Compound & Space group & System & Functional & Remark & Result & experiment \\
\hline
Co$_4$B$_3$ & #15 & - & r²SCAN & doubtful: it includes the strain energy of another functional's geometry & enthalpy of formation -0.16 eV/atom & - \\
Ca$_2$VGeO$_6$ & #123 & - & GGA-PBE & - & density of states within about 0.2 eV of the Fermi energy 0.197 states/eV per atom; spin polarization ratio near the Fermi energy 87.16 %; max. atomic spin moment m$_s$ 1.073 μ_B & - \\
Ge$_2$Sc$_2$STe$_4$ & #8 & - & PET-OMat-S (machine-learned potential) & - & enthalpy of formation -0.72 eV/atom & - \\
Nb3MoS8 & Pmm2 & +2% uniaxial strain along [001] & rev-vdW-DF2 & - & E(ε) − E(0) 3.654 meV/atom; uniaxial stress (tension positive) 3.309 GPa & - \\
PZT 50/50 (Pb$_2$ZrTiO$_6$) & #25 & uniaxially strained by +2% along [001] & HSE06 & - & computed smallest valence-to-conduction band gap at the same k-point 3.725 eV & - \\
MgGeSn$_2$O$_6$ & #146 & - & TPSS & doubtful & average electron effective mass 0.79 mₑ & - \\
Hf$_2$CN & #59 & - & GGA-PBE & - & maximum distance from N to its first-shell neighbors 2.343 Å & - \\
Mn$_5$FeSn$_2$ & #38 & - & r²SCAN & doubtful: it includes the strain energy of another functional's geometry & enthalpy of formation 0.15 eV/atom & - \\
Ba$_2$TiPbO$_6$ & #123 & at 4 gigapascals & GGA-PBEsol & - & volume 13.8 Å³/atom & - \\
As4Se3S3 & - & sheet & GGA-PBE & doubtful & conduction band minimum below the vacuum level 3.66 eV & - \\
IrCoGe & #194 & at 12 gigapascals & GGA-PBEsol & - & ΔV/V$_0$ -4.058 % & - \\
diplatinum silicide (Pt$_2$Si) & #62 & - & LDA & - & density of states within about 0.4 eV of the Fermi energy 0.165 states/eV per atom & - \\
Mn$_2$AlO$_4$ & #74 & (001) biaxial strain, ε = +1% & GGA-PBE & - & magnetic moment per atom 0.00 Bohr magnetons per atom & - \\
ScGa$_2$Al$_3$N$_6$ & #12 & - & SevenNet-0 (machine-learned potential) & - & softest optical mode frequency at q = 0 (negative if unstable) 184.4 cm-1 & - \\
SnGeO$_4$ & #65 & - & HSE06 & - & computed smallest valence-to-conduction band gap at the same k-point 2.420 eV & - \\
ScTaCl8 & P2 & - & PBE+D3(BJ) & - & low-frequency dielectric constant 6.5 & - \\
RbNdFe$_4$As$_4$ & #123 & - & GGA-PBE & - & volume 19.5 Å³/atom & - \\
AlB$_7$N$_8$ & #187 & - & PBE+D3(BJ) & - & length of lattice vector a 2.610 Å; c-axis length 26.87 Å; crystal density 2.249 g/cm3; mean nearest-neighbor separation 1.507 Å & - \\
GdPtHgMg & #216 & - & PET-OMat-S (machine-learned potential) & - & softest optical mode frequency at q = 0 (negative if unstable) 42.18 cm-1 & - \\
Hf$_3$TiO$_8$ & #21 & (001) biaxial strain, ε = +2% & GGA-PBE & - & volume 13.7 Å³/atom & - \\
PbSnZr$_2$O$_6$ & #123 & - & GGA-PBE & - & enthalpy of formation -2.46 eV/atom & - \\
ZrTiWN$_3$ & #156 & - & PET-OMat-S (machine-learned potential) & without LO-TO splitting & highest optical phonon frequency at Γ 574 cm-1 & - \\
Al$_4$B$_4$N$_4$As$_3$P & #187 & (0001) biaxial strain, ε = +1.5% & PBE+D3(BJ) & - & length of lattice vector a 6.548 Å; c-axis length 6.512 Å; crystal density 3.180 g/cm3; mean nearest-neighbor separation 1.877 Å; shortest center-to-vertex distance in the As coordination polyhedron 1.895 Å; maximum distance from As to its first-shell neighbors 1.917 Å & - \\
B2 NiMn & - & - & GGA-PBEsol & - & volume 11.8 Å³/atom & volume 13.23 Å³/atom (diffraction) \\
zinc-blende SiGe & - & - & GFN1-xTB (tight binding) & - & isotropic aggregate V$_P$ 5.965 km s⁻¹; transverse elastic wave velocity in the polycrystal 3.292 km s⁻¹; Debye characteristic temperature from elastic data 383.3 K & - \\
Na$_2$HgI$_4$ & #82 & constrained to the Ag$_2$HgI$_4$ lattice & r²SCAN & - & mean nearest-neighbor separation 2.851 Å; mean distance between the sodium site and the 4 closest atoms 2.959 Å & - \\
CaHf$_4$O$_8$ & #166 & - & CHGNet 0.3.0 (machine-learned potential) & doubtful: it relaxed to a cell whose proportions differ from the given one's by over 8% & elastic stiffness coefficient c$_{44}$ 14.40 GPa; polycrystalline Poisson's ratio ν (Hill average) 0.319; isotropic aggregate V$_P$ 3.210 km s⁻¹; transverse elastic wave velocity in the polycrystal 1.657 km s⁻¹; Debye characteristic temperature from elastic data 226.2 K & - \\
gamma-TiAl & P4/mmm & - & GGA-PBE & - & softest optical mode frequency at q = 0 (negative if unstable) 263.0 cm-1 & - \\
Al$_3$As$_2$Sb & #119 & - & PET-MAD-S 1.6 (machine-learned potential) & without LO-TO splitting & highest optical phonon frequency at Γ 368 cm-1 & - \\
W2Se3O & - & sheet & GGA-PBEsol & doubtful & conduction band minimum below the vacuum level 3.26 eV & - \\
MgCdSe2 & P3m1 & - & MACE-MPA-0+D3(BJ) (machine-learned potential) & - & volume 27.6 Å³/atom & - \\
ZrTaMn & #74 & - & GGA-PBE & - & density of states within about 0.2 eV of the Fermi energy 0.796 states/eV per atom & - \\